CaLiSeF (space group #129) / PBEsol / c33: 85.92 GPa / c44: 33.94 GPa / VRH Poisson's ratio: 0.246 / longitudinal sound velocity v_l (polycrystalline): 5.258 km/s / S-wave velocity of the polycrystalline material: 3.051 km/s / elastic Debye temperature θ_D: 394.7 K
Cs2LiAlH6 (space group Fm-3m) / HSE06+BSE / median photon energy of the optical transitions: 5.415 eV
MnRh2Cd4 (space group #123), constrained to the MnRh2Ga4 lattice / PBEsol / elastic Debye temperature θ_D: 301.3 K
SnS2, two-dimensional crystal, +3% equibiaxial in-plane strain / PBEsol / strain energy per atom: 18.07 meV atom⁻¹ / avg. in-plane σ_2D (tension > 0): 2.374 N/m
Ba2PrRuO6 (space group #123), +1.5% uniaxial strain parallel to [100] / HSE06 / largest atomic spin magnetic moment: 1.504 μB; vs measured: unstrained Ba2PrRuO6 (P21/c): ordered moment = 2.2 μB (powder, for Pr, 7 K, neutron diffraction)
L10 FeNi (space group #123), -2.4% uniaxial strain parallel to [001] / PBEsol / volume per atom: 10.7 Å³ per atom; vs measured: unstrained FeNi (P4/mmm): volume = 11.49 Å³/atom (diffraction)
C6H16ClN (space group P31c), at 1 GPa / HSE06+BSE / exciton binding energy (lowest direct state): 1.487 eV / excitation energy of the lowest-lying bright excitonic state: 6.191 eV / refractive index at λ = 589 nm from the Bethe–Salpeter equation: 1.711
C16H10HgN4O2 (space group #2) / r2SCAN+D3(BJ) / longest C bond length in the first coordination shell: 1.459 angstrom
Nb2MnFeIr2Al2 (space group #115) / LDA / lowest optical phonon frequency at Γ (imaginary shown as negative): 111.3 cm-1
C6F6 (space group #14) / r2SCAN+D3(BJ)-ATM / volume per atom: 12.0 Å³ per atom; vs measured: C6F6 (I41/a): volume = 12.62 Å³/atom (125 K, diffraction)
Pt2GeSn (space group #59) / PBEsol / volume per atom: 18.4 Å³ per atom
Cu2CdSnSe4 (space group #25) / r2SCAN / volume per atom: 24.7 Å³ per atom; vs measured: Cu2CdSnSe4 (I-42m): volume = 24.26 Å³/atom (diffraction)
Ba2TlPCl2 (space group P-6m2), -1.5% uniaxial strain along [1-100] / GLLB-SC / calculated band gap E_g: 1.99 eV
LaTiNi (space group #62) / r2SCAN / bulk modulus: 73 GPa
AgPtCu2 (space group #13), +2% biaxial strain parallel to (001), zero out-of-plane strain / r2SCAN / calculated band gap E_g: 0.00 eV
La6FeCoSn2 (space group I4mm), -1% uniaxial strain along [100] / SevenNet-l3i5 (machine-learned potential) (remark: doubtful) / volume per atom: 31.0 Å³ per atom